1. K2TlAsTe3 (No. 198): HSE06 hybrid DFT calculated E_g 1.7 eV
2. half-Heusler ZrIrSb: HSEsol calculated E_g 2.1 eV; vs observed: optical gap 1.9 eV (diffuse reflectance)
3. Mg2FeGaAl2O8 (No. 20): r2SCAN+U calculated E_g 3.3 eV
4. Ag2Mg5Cd3I18 (No. 1): r2SCAN+rVV10 calculated E_g 2.6 eV
5. Bi3PTe2Br2 (R3m): HSE06 hybrid DFT calculated E_g 1.0 eV
6. Na2NiF4 (Pbam): HSE06 hybrid DFT calculated E_g 6.2 eV
7. B4AsP3 (No. 215): HSE06 hybrid DFT calculated E_g 1.9 eV
8. Ca3LaHfTa3O14 (R-3m): G0W0 with spin-orbit coupling calculated E_g 4.9 eV